## tetragonal Cd₂HgS₃ (I4̄m2), +2% biaxial strain in the (001) plane
LAK results
volume: 27.2 A^3/atom

## A15 V₃As (Pm3̄n), +1.5% biaxial strain in the (110) plane
LDA results
remark: without LO-TO splitting
maximum zone-center phonon frequency (no LO-TO splitting): 304 cm⁻¹

## monoclinic TiCoTe₄ (P2/m)
rVV10 results
density of states N(E) averaged over approximately E_F ± 0.4 eV: 0.682 states/eV per atom

## NbAsO5 (P4/nmm), +1% uniaxial strain along [110]
PBE results
volume: 13.6 A^3/atom

## Rb2SeCl3I3 (R3m)
PBE results
remark: doubtful: it includes the strain energy of another functional's geometry
E_f: -1.21 eV/atom

## orthorhombic PtPdSi₂ (Pmn2₁), -1.5% uniaxial strain along [100]
r2SCAN results
volume: 14.9 A^3/atom

## orthorhombic PbZnF₄ (Cmc2₁)
HSE06@PBE results
calculated lowest direct bandgap: 6.376 eV

## zinc-blende CdSe
r²SCAN+rVV10 results
arithmetic mean of the Voigt and Reuss shear moduli: 14.20 GPa
modulus of elasticity (Hill average): 39.17 GPa
c11: 64.41 GPa
c12: 49.10 GPa
c44: 21.45 GPa
observed: CdSe (F-43m): Young's modulus 53 GPa (film, on GaSb (211)B substrate, nanoindentation); CdSe (P63mc): shear modulus 15 GPa (polycrystal, 298 K)

## tetragonal ordered Hf₀.₅Zr₀.₅O₂ (I4₁/a)
PBE results
mass density: 8.112 g cm⁻³
average nearest-neighbor distance ⟨d_NN⟩: 2.067 Å
lattice constant a: 5.104 Å
lattice constant c: 10.49 Å
minimum nearest-neighbour distance for Zr: 2.061 Å

## tetragonal Pb₂HfSnO₆ (P4/mmm)
PBEsol results
remark: doubtful
hole conductivity effective mass (directional harmonic mean): 1.704 m_0

## hexagonal NaO (P6̄2m), -0.8% biaxial strain in the (11-20) plane
PBE results
total (electronic + ionic) dielectric constant: 6.0

## SiC (Cm)
PBE results
volume: 11.1 A^3/atom
observed: SiC (R3m): volume 10.36 Å³/atom (diffraction)